Simulation summary

formula; space group; case; functional; remark; result; measured
tetragonal Ba6MgLi intermetallic; #139; -; GGA-PBEsol; -; "DOS within ~0.2 eV of EF 1.544 states/eV per atom; Hill shear modulus 7.57 GPa; E_Hill 18.18 GPa; c11 19.02 GPa; c12 4.98 GPa; c13 6.96 GPa"; -
monoclinic C2H8ZnN2O4Te2; #14; at 8 GPa; r2SCAN+rVV10; doubtful; me* 0.89 mₑ; -
rhombohedral titanium nickel sulfide (Ti3NiS6); #148; +1.6% biaxial strain in the (0001) plane; BEEF-vdW; -; cell volume per atom 17.6 Å^3/atom; unstrained Ti3NiS6 (R-3): volume = 16.95 Å³/atom (diffraction)
HfMnSb; P4/nmm; -; MACE-MPA-0 (machine-learned potential); -; E_f -0.32 eV atom⁻¹; -
monoclinic Al2Ga2NP3; #8; +1% biaxial strain in the (100) plane; HSE; -; me* 0.33 mₑ; -
rhombohedral V7Rh6 intermetallic; #166; -; GGA-PBEsol; -; magnetic moment per atom 0.06 μB per atom; -
rhombohedral platinum nickel silicide (Pt2NiSi3); #160; -3% biaxial strain in the (11-20) plane; HISS; -; "DOS within ~0.2 eV of EF 0.286 states/eV per atom; ΔE vs. the undeformed cell 16.73 meV per atom; mean in-plane stress σ∥ (positive = tensile) -5.558 GPa"; -
La2AgSi; Fm-3m; -; r2SCAN+rVV10; -; "DOS within ~0.2 eV of EF 0.920 states/eV per atom; avg. Fermi velocity vF 2.521 10⁵ m/s"; -
monoclinic Pt3Ni4Sn intermetallic; #12; -; PET-OMat-S (machine-learned potential); -; min. optical phonon freq. at Γ (imag. as negative) 73.63 cm^-1; -
orthorhombic C3H3IO2; #64; at 1 GPa; rVV10; -; hole effective mass mh* harmonically averaged over directions 2.465 mₑ; -
Si-III; -; +3.6% uniaxial strain along [001], other dimensions held; GFN1-xTB (tight binding); -; "ΔE vs. the undeformed cell 10.46 meV per atom; uniaxial stress σ (positive in tension) 4.370 GPa"; -
orthorhombic Ag3NbSe2Te2; #42; -; HISS; doubtful; hole effective mass mh* harmonically averaged over directions 0.516 mₑ; -
Pd2Co3Pt2Ni; I-4m2; +0.75% biaxial strain in the (100) plane; PET-OMat-S (machine-learned potential); -; cell volume per atom 13.4 Å^3/atom; -
TePCl; P3m1; -; r2SCAN+D3(BJ); -; "hole effective mass mh* harmonically averaged over directions 0.847 mₑ; Hill shear modulus 22.48 GPa; E_Hill 55.72 GPa; c11 97.66 GPa; c12 21.98 GPa"; -
tetragonal beryllium zinc telluride (BeZn4Te5); #82; -; GGA-PBEsol; without LO-TO splitting; ω_max(Γ) 438 cm^-1; -
rhombohedral Cd3Mg2Se3Te2; #160; -1.5% biaxial strain in the (10-10) plane; TM; -; calculated energy gap 0.59 eV; -